LaZn5 [P6/mmm] | MACE-MPA-0 (machine-learned potential) | mean atomic volume 18.3 Å3/atom; vs lab value: volume = 18.36 Å³/atom (296 K, diffraction)
SnGeSi2O8 [P1] | PW91 | mean atomic volume 14.9 Å3/atom
ZrSrTe3 [P63/mmc], in the unit cell of BaZrTe3 | PW91 (remark: doubtful) | D(E) averaged from about 0.2 eV below to about 0.2 eV above E_F 0.413 states/eV per atom
LaAuO2 [P63/mmc] | SevenNet-0 (machine-learned potential) | mean atomic volume 19.7 Å3/atom
PdIn [Pm-3m] | DFT-PBEsol | D(E) averaged from about 0.2 eV below to about 0.2 eV above E_F 0.347 states/eV per atom | mean magnitude of the group velocity on the Fermi surface 10.45 10⁵ m/s
Bi2Mg2Ca [P-3m1], -3% [11-20] uniaxial strain | DFT-PBEsol (remark: without LO-TO splitting) | highest optical phonon frequency at Γ 232 cm⁻¹
TaK3O8 [I-42m] | DFT-PBEsol | electron band mass 1.50 m0
cubic strontium titanate | PBE+U | mean atomic volume 12.4 Å3/atom; vs lab value: volume = 11.91 Å³/atom (diffraction)
BaTiO3 [Amm2], -2.4% biaxial strain in the (001) plane, other dimensions held | DFT-PBEsol (remark: without LO-TO splitting) | highest optical phonon frequency at Γ 529 cm⁻¹; vs lab value: unstrained BaTiO3 (Amm2): highest zone-centre phonon = 532 cm⁻¹ (Raman scattering)
SnGe3Si2N8 [Pm], ε_biax = +2.4% in the (001) plane | DFT-PBE | E_strain 10.88 meV atom⁻¹ | average in-plane stress (σ_xx + σ_yy)/2 (tensile > 0) 5.550 GPa
ZnCdO2 [R3m] | PET-OMat-S (machine-learned potential) (remark: without LO-TO splitting) | highest optical phonon frequency at Γ 515 cm⁻¹
KCaZrTaO6 [F-43m], at 2 GPa | DFT-PBEsol | mean atomic volume 13.1 Å3/atom
hawleyite (cadmium sulfide), ε_biax = -3% in the (111) plane | DFT-PBE (remark: doubtful) | ε_s 10.0; vs lab value: unstrained CdS (P63mc): static permittivity = 9.1
ZnPbSe2 [R-3m] | DFT-PBE | formation energy per atom -0.45 eV per atom
HfSiC2 [P-4m2] | DFT-PBE | elastic stiffness coefficient c44 25.54 GPa
FePd [Pm-3m] | DFT-PBE (remark: not the ground state) | lattice parameter a 3.049 Å | D_calc 9.507 g/cm³ | mean distance to the closest neighbouring atom 2.640 Å
Cd2STe [P-4m2] | LAK (remark: without LO-TO splitting) | highest optical phonon frequency at Γ 227 cm⁻¹
InB5As6 [Amm2] | rev-vdW-DF2 | mean atomic volume 19.8 Å3/atom
TiMnIn2Te4 [I-42m] | DFT-PBEsol | D_calc 6.082 g/cm³ | mean distance to the closest neighbouring atom 2.796 Å | lattice parameter a 8.344 Å | length of lattice vector c 6.610 Å | mean distance d_avg of the 4 nearest atoms from the Ti site 2.616 Å
Sn5S4Se [Immm] | DFT-PBE | theoretical band gap E_g 0.00 eV; vs lab value: SnS0.8Se0.2 (alloy, orthorhombic, Pnma): smallest direct gap = 1.2 eV (film, UV-Vis transmission)
TiHfGe2 [Amm2], shear strain of +3% between the [001] and [100] directions | rev-vdW-DF2 | D(E) averaged from about 0.2 eV below to about 0.2 eV above E_F 0.463 states/eV per atom | mean magnitude of the group velocity on the Fermi surface 4.128 10⁵ m/s | E_strain 0.682 meV atom⁻¹ | shearing stress (τ) 0.370 GPa
LiCAF (LiCAF), ε_biax = +2% in the (0001) plane | PET-OMAD-S (machine-learned potential) | E_strain 3.006 meV atom⁻¹ | average in-plane stress (σ_xx + σ_yy)/2 (tensile > 0) 2.039 GPa
Ca2SnGeF8 [P4mm] | r2SCAN+rVV10 | electron band mass 0.72 m0
Co4NbTa [F-43m] | PET-OMat-S (machine-learned potential) | Voigt–Reuss–Hill shear modulus 114.6 GPa | polycrystalline Young's modulus (Hill) 290.8 GPa | elastic stiffness coefficient c11 336.3 GPa | elastic stiffness coefficient c12 146.1 GPa | elastic stiffness coefficient c44 129.8 GPa
VN [Fm-3m], at 9 GPa | GFN1-xTB (tight binding) | Voigt–Reuss–Hill shear modulus 52.03 GPa | polycrystalline Young's modulus (Hill) 142.7 GPa | elastic stiffness coefficient c11 264.6 GPa | elastic stiffness coefficient c12 144.2 GPa | elastic stiffness coefficient c44 47.17 GPa | Poisson's ratio from the Hill-averaged bulk and shear moduli 0.371; vs lab value: VN (Fm-3m): C11 = 533 GPa (film, line-focus acoustic microscopy), C12 = 135 GPa (film, line-focus acoustic microscopy), Poisson's ratio = 0.256 (film, VRH average of measured elastic constants); VN (Fm-3m) at ambient pressure: shear modulus = 159 GPa (isotropic average); VN (NaCl type, Fm-3m) at ambient pressure: Young's modulus = 357 GPa; VN (cubic, Fm-3m): C44 = 132 GPa (epitaxial single-crystal film on MgO(001), 2.6 um thick, SAW velocity directional variation)
Co3Ge2Se2 [R-3m], +1.2% [0001] uniaxial strain | PET-OMat-S (machine-learned potential) | E_strain 0.793 meV atom⁻¹ | uniaxial stress (tension positive) 1.327 GPa
PbSiBi2 [R3m] | DFT-PBE (remark: doubtful: it includes the strain energy of another functional's geometry) | formation energy per atom 0.33 eV per atom
B3PSb2 [P3m1] | PBE+SOC | theoretical band gap E_g 0.38 eV
Al2CuAgS4 [I-4] | DFT-PBE | hole effective mass m_h* harmonically averaged over directions 0.865 m0 | Voigt–Reuss–Hill shear modulus 27.26 GPa | polycrystalline Young's modulus (Hill) 72.59 GPa | elastic stiffness coefficient c11 94.92 GPa | elastic stiffness coefficient c12 58.65 GPa
ZnCu6Ge [P-6m2], ε_biax = +1.6% in the (0001) plane | PET-OMAD-S (machine-learned potential) | E_strain 4.375 meV atom⁻¹ | average in-plane stress (σ_xx + σ_yy)/2 (tensile > 0) 3.569 GPa
carbon, two-dimensional structure | revPBE+D3(BJ) | theoretical band gap E_g 0.00 eV
SnCuNi2 [Ama2], ε_biax = +2.4% in the (001) plane | DFT-PBEsol | lattice parameter a 4.341 Å | b-axis lattice constant 9.437 Å | length of lattice vector c 5.145 Å | D_calc 9.442 g/cm³ | mean distance to the closest neighbouring atom 2.513 Å | minimum first-shell distance around Cu 2.480 Å